First-principles data

formula	space group	case	theory	remark	result	lab value
MgLaCu2	Fm-3m	biaxially strained by +3.6% in the (111) plane	optB88-vdW	-	density of states within about 0.2 eV of the Fermi level 0.719 states/eV per atom; mean Fermi velocity 4.122 10⁵ m/s; mean in-plane stress, positive in tension 2.956 GPa	-
ScNb2Mn3	P4/mmm	pressure: 4 GPa	DFT-HSE06	doubtful: the cells may be in different spin or electronic states, so their differences needn't come from the stated change; without LO-TO splitting	highest zone-center phonon 243 cm-1	-
Na2LiLu3S6	C2/m	-	DFT-PBEsol	-	hole mass (harmonic mean over directions) 0.483 m_e; shear modulus (Hill average) 34.56 GPa; Young's modulus (Hill average) 84.78 GPa; highest zone-centre vibration of the computed cell 287.3 cm⁻¹; energy of mixing from LiLuS2 and NaLuS2 in the R-3m structure 10.22 meV/atom; Poisson's ratio (Hill average) 0.227	-
SnPbAuI7	P1	-	MACE-MPA-0+D3(BJ) (machine-learned potential)	-	volume 38.3 Å³/atom	-
titanium monoboride (TiB)	I4_1/amd	-	DFT-HSE06	-	density of states within about 0.2 eV of the Fermi level 0.321 states/eV per atom	-
HfNbSi	Ima2	-	PET-OMat-S (machine-learned potential)	-	volume 17.5 Å³/atom	-
EuCo2P2	I4/mmm	-	DFT-PBEsol	-	lowest optical phonon at the zone centre (negative if imaginary) 145.3 cm⁻¹	-
stannite copper zinc germanium selenide	I-42m	-	SOGGA	-	volume 21.2 Å³/atom	volume 21.73 Å³/atom (diffraction)